wurtzite cadmium oxide, under uniaxial strain of -1% in the [11$\bar{2}$0] direction
functional: DFT (PBEsol)
remark: without LO-TO splitting
highest phonon wavenumber at q = 0 (without LO–TO splitting): 436 cm⁻¹
measured: unstrained CdO (rocksalt, Fm-3m): highest zone-centre phonon 262 cm⁻¹ (infrared measurements)

tetragonal Pd$_2$CuGa intermetallic [P4/mmm], +1.6% equibiaxial strain in (001), other strain components zero
functional: r2SCAN meta-GGA
remark: without LO-TO splitting
highest phonon wavenumber at q = 0 (without LO–TO splitting): 207 cm⁻¹

rhombohedral Li$_2$SiSO$_6$ [R3]
functional: PBE0+SOC
remark: without LO-TO splitting
highest phonon wavenumber at q = 0 (without LO–TO splitting): 925 cm⁻¹

rhombohedral Ti$_3$TaCu$_3$ intermetallic [R3m]
functional: SevenNet-0 (machine-learned potential)
remark: without LO-TO splitting
highest phonon wavenumber at q = 0 (without LO–TO splitting): 248 cm⁻¹

tetragonal potassium thallium tantalum selenide (KTl$_2$TaSe$_4$) [I$\bar{4}$2m]
functional: DFT (PBEsol)
remark: without LO-TO splitting
highest phonon wavenumber at q = 0 (without LO–TO splitting): 272 cm⁻¹

Ag2CuSn [Fm-3m]
functional: r2SCAN meta-GGA
remark: without LO-TO splitting
highest phonon wavenumber at q = 0 (without LO–TO splitting): 141 cm⁻¹

Mn4Be3S6Se [R3m]
functional: PET-OMat-S (machine-learned potential)
remark: without LO-TO splitting
highest phonon wavenumber at q = 0 (without LO–TO splitting): 590 cm⁻¹

Na2CdSTe [P3m1]
functional: BEEF-vdW
remark: without LO-TO splitting
highest phonon wavenumber at q = 0 (without LO–TO splitting): 245 cm⁻¹

cubic calcium ruthenium bismuth oxide (Ca$_2$RuBiO$_6$) [Fm$\bar{3}$m]
functional: MACE-MPA-0 (machine-learned potential)
remark: without LO-TO splitting
highest phonon wavenumber at q = 0 (without LO–TO splitting): 676 cm⁻¹

tetragonal Cs$_2$CAs$_2$ [I4/mmm]
functional: DFT (PBEsol)
remark: without LO-TO splitting
highest phonon wavenumber at q = 0 (without LO–TO splitting): 1087 cm⁻¹

RhNiAgRu3 [Amm2]
functional: MACE-MPA-0 (machine-learned potential)
remark: without LO-TO splitting
highest phonon wavenumber at q = 0 (without LO–TO splitting): 262 cm⁻¹

orthorhombic In$_2$Al$_2$NSb$_3$ [Pmm2]
functional: PET-OMat-S (machine-learned potential)
remark: without LO-TO splitting
highest phonon wavenumber at q = 0 (without LO–TO splitting): 658 cm⁻¹

zinc-blende mercury selenide [F$\bar{4}$3m], in the unit cell of CdSe
functional: DFT (PBEsol)
remark: without LO-TO splitting
highest phonon wavenumber at q = 0 (without LO–TO splitting): 134 cm⁻¹
measured: unstrained HgSe (F-43m): highest zone-centre phonon 133 cm⁻¹ (90 K, Raman scattering)

TiIr2 [Cmmm]
functional: HSE06 hybrid DFT
remark: without LO-TO splitting
highest phonon wavenumber at q = 0 (without LO–TO splitting): 322 cm⁻¹

triclinic C$_{25}$H$_{20}$BrNO$_3$ [P1]
functional: rVV10
remark: without LO-TO splitting
highest phonon wavenumber at q = 0 (without LO–TO splitting): 3172 cm⁻¹

monoclinic chromium nickel telluride (CrNi$_2$Te$_4$) [C2/m]
functional: MACE-MPA-0 (machine-learned potential)
remark: without LO-TO splitting
highest phonon wavenumber at q = 0 (without LO–TO splitting): 193 cm⁻¹